| Compound | Symmetry | Case | expt. | Theory | Remark | Result |
|---|---|---|---|---|---|---|
| TaTi2Ru3 | P4/mmm | - | - | HSE06 | - | stiffness matrix element C33 474.4 GPa; stiffness matrix element C44 108.4 GPa; VRH Poisson's ratio 0.286; isotropic aggregate VP 6.217 km/s; transverse elastic wave velocity in the polycrystal 3.403 km/s; Debye temperature from elastic constants 461.5 K |
| Ca2Ru4Ge2AsP | Amm2 | - | - | LDA | - | E_form -0.70 eV atom⁻¹ |
| ZrWCoSi2 | F222 | - | - | r²SCAN | - | a 5.290 Å; lattice constant b 5.293 Å; length of lattice vector c 10.88 Å; calculated density 8.510 g/cc; mean NN distance 2.477 Å; average distance between W and its 8 nearest neighbours 2.542 Å |
| Y2ZrP3 | I4/mmm | +1% (001) biaxial strain | - | HSE06 | - | calculated E_gap 0.00 eV |
| Pd8Ag | I4/mmm | - | - | HSE06 | - | calculated E_gap 0.00 eV |
| W3Mo5 | P4mm | - | - | PBEsol | - | cell volume per atom 15.5 Å³ per atom |
| hexagonal WSi2 | P6222 | +0.5% uniaxial strain along [1-100] | WSi2 (I4/mmm): highest zone-centre phonon 450 cm⁻¹ (film, Raman scattering) | PBEsol | without LO-TO splitting | highest Γ-point phonon frequency 420 cm^-1 |
| InGa4AsP4 | R3m | - | - | PET-OMat-S (machine-learned potential) | - | bulk modulus 67 GPa |
| LaHgSbO | P4/nmm | constrained to the LaHgAsO lattice | - | MACE-MPA-0 (machine-learned potential) | without LO-TO splitting | highest Γ-point phonon frequency 374 cm^-1 |
| HfTa2Ti3N6 | P-6m2 | - | - | HSE06 | - | cell volume per atom 10.1 Å³ per atom |
| anhydrous copper nitroprusside (FeCuC5N6O) | - | +2.4% (001) biaxial strain | - | HSE06 | - | cell volume per atom 20.7 Å³ per atom |
| lithium niobate-type magnesium titanate | - | [0001] axis strained uniaxially by -1% | unstrained MgTiO3 (R-3): highest zone-centre phonon 714 cm⁻¹ (powder, 293 K, Raman spectroscopy) | PBEsol | without LO-TO splitting | highest Γ-point phonon frequency 783 cm^-1 |
| Cu2NiZrO4 | P2/m | - | - | PBEsol+U | - | calculated E_gap 2.14 eV |
| PbSn4Te5 | R-3m | - | - | MACE-MPA-0 (machine-learned potential) | - | bulk modulus 38 GPa |
| TaMoCoPt | Pmmm | - | - | LDA | - | calculated E_gap 0.00 eV |
| Mo2RuNi | Pmmm | - | - | HSE06 | - | electronic DOS in a window of about ±0.2 eV centered on the Fermi energy 0.522 states/eV per atom; average band velocity magnitude at EF 5.852 10⁵ m/s; energy relative to the P4/mmm phase 63.28 meV/atom |